Within rVV10, CH7Ga3O in P-1 is found to have a lowest zone-centre optic mode frequency (negative when imaginary) of 27.60 cm⁻¹.
tetragonal SrBaZr$_2$O$_6$ in P4/mmm was studied in HSE06@PBE, where its calculated E$_g$ (direct) equals 5.429 eV.
Cs2RbScF6 in Fm-3m was studied in DFT (PBEsol), where its formation energy from the elements equals -3.32 eV per atom.
Within PET-MAD-S 1.6 (machine-learned potential), orthorhombic WRu$_4$Al$_3$ in Cmmm is found to have a Hill shear modulus of 115.0 GPa, an E$_{VRH}$ of 291.4 GPa, a Poisson's ratio (Hill) of 0.267, a longitudinal sound speed in the polycrystalline material of 5.975 km s⁻¹, a v$_t$ (polycrystal) of 3.371 km s⁻¹ and a Debye characteristic temperature from elastic data of 466.4 K.
Within PBEsol+DMFT, tetragonal V$_4$O$_5$ in I4/m is found to have a largest local d moment surviving at long times in the paramagnet of 2.208 μB and an instantaneous d-shell moment (maximum over sites) of 2.466 μB.
rhombohedral ordered CdS$_{0.25}$Te$_{0.75}$ in R3m was studied in hybrid DFT (HSE06) (remark: doubtful: it includes the strain energy of another functional's geometry), where its formation energy from the elements equals -0.59 eV per atom.
Within r²SCAN+D3(BJ), triclinic SeS in P1 (at 6 GPa) (remark: doubtful) is found to have a hole eff. mass (directional harmonic avg.) of 0.251 mₑ.
Within DFT (PBEsol), tetragonal GdCo$_2$Ge$_2$ in I4/mmm (constrained to the NpCo$_2$Ge$_2$ lattice) is found to have a density of states N(E) averaged over approximately E$_F$ ± 0.2 eV of 0.652 states/eV per atom, a spin polarisation of the electronic states near the Fermi level of 7.29 % and a largest local spin magnetic moment μ$_{spin}$ of 6.951 μB.
Within DFT (r2SCAN), monoclinic Pd$_3$Si$_4$ in C2/m (biaxial ε$_∥$ = +2%, (100) plane) is found to have a unit cell dimension a of 11.71 Å, a unit-cell parameter b of 3.744 Å, a unit-cell parameter c of 5.155 Å, a theoretical density of 6.376 g/cm^3, an average nearest-neighbour interatomic distance of 2.444 Å and a shortest Pd nearest-neighbour distance of 2.451 Å.
Within vdW-DF3-opt2, tetragonal CH$_4$N$_2$Se in P$\bar{4}$2$_1$m (biaxial ε$_∥$ = +2%, (001) plane) is found to have a calculated E$_g$ of 3.26 eV.
Within DFT (PBEsol), TiWCo5RuAl4 in Pmmm is found to have a magnetic moment per atom of 0.20 μB/atom.
PbSn2ZnTe4 in P4mm was studied in PET-OMAD-S (machine-learned potential), where its lowest zone-centre optic mode frequency (negative when imaginary) equals -77.16 cm⁻¹.
orthorhombic Ag$_2$SiTe$_3$ in Imm2 (under uniaxial strain of -1.5% in the [100] direction) was studied in SCAN+rVV10, where its strain energy E$_s$ equals 0.799 meV/atom and its uniaxial stress σ (positive in tension) equals -0.597 GPa.
rhombohedral KRhSe$_2$ in R$\bar{3}$m was studied in MVS, where its conduction-band effective mass equals 0.38 mₑ.
Within DFT (r2SCAN), orthorhombic Ti$_3$HfNb$_2$GeSi$_2$ in Amm2 is found to have a formation energy from the elements of -0.73 eV per atom.
Within SevenNet-l3i5+D3(BJ) (machine-learned potential), tetragonal Sr$_2$PtH$_4$ in I4/mmm is found to have a Hill shear modulus of 23.42 GPa, an E$_{VRH}$ of 59.27 GPa, a C$_{11}$ of 72.84 GPa, a C$_{12}$ of 30.57 GPa, a C$_{13}$ of 23.73 GPa and a C$_{33}$ of 77.40 GPa.
Rh4CuAl3 in Pmmm (at 1.5 GPa) was studied in vdW-DF-cx, where its density of states N(E) averaged over approximately E$_F$ ± 0.2 eV equals 0.415 states/eV per atom.
Zn4SnTe5 in Imm2 was studied in PET-OMat-S (machine-learned potential) (remark: without LO-TO splitting), where its highest Γ-point phonon frequency equals 176 cm⁻¹.
Within DFT (PBEsol), Mo5Cr3 in P4/mmm is found to have a density of states N(E) averaged over approximately E$_F$ ± 0.2 eV of 0.716 states/eV per atom.
triclinic C$_{16}$H$_{11}$ClO in P1 was studied in r²SCAN+D3(BJ), where its distance from Cl to its farthest first-shell neighbor equals 1.735 Å.
Within HISS, Co2NiPtAl4 in Pmm2 (remark: doubtful) is found to have a volume per atom of 12.5 Å3/atom.
trigonal CdV$_2$O$_6$ in P$\bar{3}$1m was studied in hybrid DFT (HSE06), where its calculated E$_g$ (direct) equals 2.827 eV.
Ba2ZnGa in Imm2 was studied in hybrid DFT (HSE06), where its average band velocity magnitude at E$_F$ equals 4.419 10⁵ m/s.
Within MACE-MPA-0 (machine-learned potential), Ta2VO6 in P42/mnm (-1% biaxial strain in the (100) plane) (remark: not the ground state) is found to have a volume per atom of 11.9 Å3/atom. Experiment gives unstrained Ta2VO6 (P42/mnm) a volume of 11.05 Å³/atom (diffraction).